DFT results

Crystal & Space group & System & experiment & Method & Remark & Result \\
\hline
MgAl & R-3m & -3% uniaxial strain along [1-100], other dimensions held & - & PBEsol & without LO-TO splitting & maximum zone-center phonon frequency (no LO-TO splitting) 314 1/cm \\
tetragonal BaO$_{2}$ & #139 & - & bulk modulus 105 GPa & r2SCAN+rVV10 & - & B$_{0}$ 82 GPa \\
cubic HfO$_{6}$Sr$_{2}$Zr & #225 & at 3 GPa & - & LAK & - & calculated min. direct gap 4.262 eV \\
trigonal S$_{2}$Ti & #164 & +1.5% biaxial strain in the (0001) plane, other dimensions held & - & LDA & - & wavenumber of the lowest-lying optical phonon at the Brillouin zone centre (negative if imaginary) 158.6 1/cm \\
orthorhombic Ge$_{2}$O$_{8}$SiSn & #47 & - & - & PBEsol+D3(BJ) & - & calculated E$_{g}$ 1.59 eV \\
wolframite InTaO4 & P2/c & - & highest zone-centre phonon 829 cm⁻¹ (powder, Raman scattering) & CHGNet 0.3.0 (machine-learned potential) & without LO-TO splitting & maximum zone-center phonon frequency (no LO-TO splitting) 742 1/cm \\
Rb5AgTe3 & P-62m & - & - & PET-OMAD-S (machine-learned potential) & - & E$_{form}$ -0.76 eV/atom \\
rhombohedral PbSi$_{2}$Sn$_{2}$ & #160 & - & - & SevenNet-0 (machine-learned potential) & - & elastic stiffness constant C$_{44}$ 10.39 GPa; Hill-averaged Poisson ratio 0.387; speed of sound (longitudinal, polycrystalline) 3.416 km s⁻¹; isotropic aggregate V$_{S}$ 1.469 km s⁻¹; elastic Debye temperature θ$_{D}$ 157.8 K \\
trigonal SSeTeZn$_{3}$ & #156 & - & - & PBEsol & without LO-TO splitting & maximum zone-center phonon frequency (no LO-TO splitting) 303 1/cm \\
Zr2CN & P3m1 & - & - & PW91 & doubtful: it includes the strain energy of another functional's geometry & total energy with respect to the P$\bar{3}$m1-ordered phase -16.63 meV/atom \\
tetragonal Ca$_{2}$HfO$_{6}$Pb & #87 & - & - & PBEsol & - & calculated min. direct gap 2.284 eV \\
CsCl-type AgY & - & - & - & WC & without LO-TO splitting & maximum zone-center phonon frequency (no LO-TO splitting) 132 1/cm \\
monoclinic HfSi$_{4}$Ti$_{2}$Zr & #6 & - & - & PBEsol & - & minimum distance from Hf to its nearest neighbors 2.644 Å; maximum distance from Hf to its first-shell neighbors 2.812 Å \\
trigonal C$_{4}$Si$_{3}$Sn & #156 & +3% biaxial strain in the (0001) plane & - & vdW-DF-cx & - & calculated min. direct gap 2.409 eV \\
tetrataenite (FeNi) & - & started as Cmmm & Fe0.5Ni0.5 (alloy, Fm-3m): ordered moment 2.54 μB (single crystal, for Fe, 300 K, disordered, neutron scattering) & PBEsol & - & average DOS within approximately ±0.2 eV of the Fermi level 0.634 states/eV per atom; mean carrier speed at the Fermi energy 4.444 10⁵ m/s; spin polarization near E$_{F}$ -30.80 %; maximum site-projected spin moment 2.527 μ_B; relative energy E$_{rel}$ vs. the CsCl-type polymorph -161.9 meV/atom \\
Al4TeSe2S & P3m1 & - & - & LDA & - & average volume per atom 24.5 Å³ per atom \\